{"formula": "Cu", "sg": "Fm-3m", "case": "(111) surface, 10.3 Å film", "xc": "RPBE", "calculated VBM–CBM gap [eV]": 0.0, "experiment": "bulk Cu (Fm-3m): band gap = 0 eV (a metal, no gap)"}
{"formula": "ordered In0.375Ga0.5Al0.125P", "sg": "Pm", "case": "substitutional Si impurity at the Ga site (site 2 of 4), 1 in 8", "xc": "PBE", "remark": "doubtful", "energy of substitution [eV]": 1.3}